SCAN predicts that MnSb2O6 in P-31m has a magnetic moment per atom of 0.56 μB per atom. As measured, MnSb2O6 (P-31m) has a saturation moment per atom of 0.5444 μB (powder, in a saturating field, 2.4 K, pulsed-field magnetisation up to 25 T).

WC gives FeLuSr2O6 in Fm-3m (remark: not the ground state) a magnetic moment per atom of 0.30 μB per atom.

DFT-HSE06 gives PbVO2 in R-3m (+2% uniaxial strain along [11-20]) a magnetic moment per atom of 0.49 μB per atom.

MS-B86bl predicts that ZnMn3C in Pm-3m (-1.2% biaxial strain in the (110) plane) has a magnetic moment per atom of 1.87 μB per atom. In the lab, unstrained ZnMn3C (perovskite, Pm-3m) shows a saturation moment per atom of 0.948 μB (printed per Mn atom).

HISS predicts that VMgO3 in Cmcm (-0.8% biaxial strain in the (100) plane) has a magnetic moment per atom of 0.20 μB per atom.

DFT (LDA) predicts that In2AlCo4Ge in Pmmm (+4.5% biaxial strain in the (001) plane) has a magnetic moment per atom of 0.20 μB per atom.

r²SCAN+D3(BJ) predicts that VHfBr6 in P-31m has a magnetic moment per atom of 0.00 μB per atom.

DFT-r2SCAN predicts that CeK2CsCl6 in R3 has a magnetic moment per atom of 0.10 μB per atom.

rVV10 gives CrSiTe3 in R-3 a magnetic moment per atom of 0.60 μB per atom. As measured, it has a saturation moment per atom of 0.6 μB (layered van der Waals honeycomb, single crystal, 2 K, isothermal magnetization).

DFT-r2SCAN gives Fe3Al in Fm-3m (+2% biaxial strain in the (001) plane) a magnetic moment per atom of 1.84 μB per atom. As measured, unstrained Fe3Al (Fm-3m) has a saturation moment per atom of 1.3 μB.

DFT-HSE06 predicts that Co2BaF6 in P-31m (+2.4% uniaxial strain along [11-20]) has a magnetic moment per atom of 0.67 μB per atom.

HSE12s predicts that Mn2Ca2Ge2C in C2/m has a magnetic moment per atom of 1.14 μB per atom.